Simulation summary

BeCl2 (Fm-3m)
functional: r²SCAN+D3(BJ)
formation energy: -0.5 eV/atom
experimental value: BeCl2 (phase not stated): formation enthalpy -490.4 kJ/mol (298.15 K)

MgY2Se4 (P-6m2, hexagonal)
functional: MS2
theoretical smallest direct gap: 1.919 eV

Ba4TiCr3O12 (Cmmm, orthorhombic)
functional: r2SCAN meta-GGA
largest spin moment on one atom: 2.250 μB

Cd2ZnS2Se (P3m1, trigonal)
functional: PET-OMAD-S (machine-learned potential)
bulk modulus: 60 GPa

KPb2Br5 (I4/mcm, tetragonal)
functional: DFT (PBEsol)
bulk modulus: 19 GPa

LaPd2Si3 (P6/mmm, hexagonal)
functional: DFT (PBEsol)
shear modulus (Hill average): 37.90 GPa
Young's modulus (Hill average): 103.8 GPa
elastic constant C11: 171.2 GPa
elastic constant C12: 120.9 GPa
elastic constant C13: 91.58 GPa
elastic constant C33: 251.1 GPa

cubic perovskite LaAlO3, -4.5% uniaxial deformation along [111]
functional: DFT (PBE)
energy relative to the unstrained cell: 27.88 meV/atom
uniaxial stress, positive in tension: -18.48 GPa

fluorite TiO2
functional: PW91
hole mass (harmonic mean over directions): 0.577 m_e
experimental value: TiO2 (anatase, I41/amd): hole mass 0.8 m_e (298 K)

GaAl4As5 (Imm2), +1% uniaxial strain along [001]
functional: HSE06@PBE
theoretical smallest direct gap: 2.129 eV

RhAl3 (P-6m2, hexagonal)
functional: DFT (PBE)
density of states within about 0.2 eV of the Fermi level: 0.485 states/eV per atom
mean Fermi velocity: 5.335 10⁵ m/s

δ-TiN
functional: PW91
volume: 10 Å³/atom
experimental value: volume 9.49 Å³/atom (diffraction)

Sn2GeSi (P-4m2), -0.5% biaxial strain in the (001) plane
functional: DFT (PBEsol)
remark: doubtful: the k-mesh, or the interpolation on it, may be too coarse; without LO-TO splitting
highest zone-center phonon: 326 cm-1

purple plague (AuAl2)
functional: DFT (PBEsol)
elastic constant C44: 53.22 GPa
Poisson's ratio (Hill average): 0.338
longitudinal speed of sound in a polycrystal: 4.716 km/s
transverse speed of sound in a polycrystal: 2.333 km/s
elastic Debye temperature: 297.5 K
experimental value: Debye temperature 297 K (CaF2 type, calorimetric, from 1.4-4.2 K heat capacity, low-temperature calorimetry)

ZrPtSi (Pnma)
functional: PET-OMAD-S (machine-learned potential)
volume: 16 Å³/atom
experimental value: volume 16.17 Å³/atom (295 K, diffraction)

W2BSi (P-6m2), on the lattice of W2CSi
functional: DFT (PBEsol)
mean distance to the nearest neighbour: 2.295 Å
mean distance from the B site to its 6 nearest neighbours: 2.222 Å

AlNbO4 (P21, monoclinic), lattice parameters set to ScNbO4 values
functional: DFT (PBE)
electron effective mass: 2.39 m_e

LuAl3O6 (R3, rhombohedral)
functional: DFT (PBEsol)
electron effective mass: 0.39 m_e

HfTa3C4 (Pm-3m, cubic), at a pressure of 2.5 GPa
functional: r2SCAN meta-GGA
remark: without LO-TO splitting
highest zone-center phonon: 663 cm-1

BAs, sheet
functional: HSE06@PBE
theoretical smallest direct gap: 1.205 eV

InAlPAs (Pmm2, orthorhombic), +0.5% uniaxial deformation along [001]
functional: AM05
theoretical band gap: 1.1 eV

MoReTe4 (P-6m2, hexagonal)
functional: DFT (PBE)
remark: doubtful
magnetic moment: 0.1 μB/atom

LaPrCl6 (P-6, hexagonal)
functional: DFT (PBEsol)
volume: 25 Å³/atom

CaZrC4 (P-1, triclinic)
functional: DFT (PBEsol)
volume: 13 Å³/atom

MgS (P63mc, hexagonal), biaxially strained by -2.25% in the (11-20) plane
functional: DFT (PBEsol)
strain normal to the (11-20) plane: 2.670 %

Nb (Im-3m, cubic), at a pressure of 2 GPa
functional: DFT (PBE)
lattice constant a: 3.292 Å
density: 8.647 g/cm³
mean distance to the nearest neighbour: 2.851 Å
mean distance from the Nb site to its 8 nearest neighbours: 2.851 Å
experimental value: Nb (Im-3m) at ambient pressure: a = 3.3 Å (293 K, X-ray diffraction), density 8.57 g/cm³ (at STP)

PbCdS2 (P3m1, trigonal)
functional: revPBE
remark: doubtful: it includes the strain energy of another functional's geometry
formation energy: -0.5 eV/atom

InGa2Al2N5 (R3m, rhombohedral)
functional: DFT (PBEsol)
theoretical smallest direct gap: 0.964 eV

WSeTe, free-standing 2D crystal, ΔL/L0 = +2% along the in-plane direction orthogonal to a shortest lattice vector, other dimensions clamped
functional: GLLB-SC
hole mass (harmonic mean over directions): 0.413 m_e

Ca3Ga2O5Cl2 (I4/mmm, tetragonal), +2% [110] uniaxial strain, lateral dimensions fixed
functional: PBE+D3
theoretical smallest direct gap: 3.053 eV

rhombohedral WS2
functional: GW (G₀W₀@PBE)
theoretical band gap: 1.3 eV
experimental value: optical gap 2.07 eV (3R)

PbNdZnTaO6 (F-43m), at 5 GPa
functional: LAK
magnetic moment: 0.3 μB/atom

MnCd2Ge (P-42m, tetragonal)
functional: DFT (PBE)
formation energy: 0.2 eV/atom